Calculated properties

kagome LuMn₆Sn₆ (No. 191), spin-paired calculation by LDA (remark: doubtful) => electronic DOS in a window of about ±0.4 eV centered on the Fermi energy 1.675 states/eV per atom
La2 Mn2 O3 Se2 (No. 139), -3% [100] uniaxial strain by HSE03 (remark: doubtful: the step to a band edge, which was taken from another method's bands, may not hold here) => calculated E_gap 2.22 eV [experiment: unstrained La2 Mn2 O3 Se2 (I4/mmm): optical gap = 1.38 eV (powder, absorption onset)]
BaSnPCl (R3m) by PET-OMat-S (machine-learned potential) => elastic tensor component C44 4.15 GPa, Poisson's ratio (Voigt–Reuss–Hill average) 0.233, v_L (polycrystal) 2.357 km s⁻¹, polycrystalline transverse sound velocity 1.390 km s⁻¹, elastic Debye temperature θ_D 141.5 K
Zn5SeTe4 (R3m) by PBEsol => average electron effective mass 0.10 m0
Au1 Nb1 O7 Se2 (No. 63), at the lattice parameters of AgSe₂NbO₇ by PBE+D3(BJ) => calculated E_gap 0.66 eV
2H-WSe2 (P63/mmc) by optB88-vdW => calculated direct gap E_g,dir 1.442 eV [experiment: smallest direct gap = 1.62 eV (300 K, piezoreflectance)]
Al1 In1 N1 Sb1 (No. 8) by r²SCAN => electronic DOS in a window of about ±0.2 eV centered on the Fermi energy 0.236 states/eV per atom
S1 Se1 Sn1 (No. 156), ordered, space group P3m1, 20% unlike pairs by HSE06@PBE => calculated E_gap 1.33 eV [experiment: S1 Se1 Sn1 (alloy, P-3m1): band gap = 1.59 eV (nanostructure, diffuse reflectance)]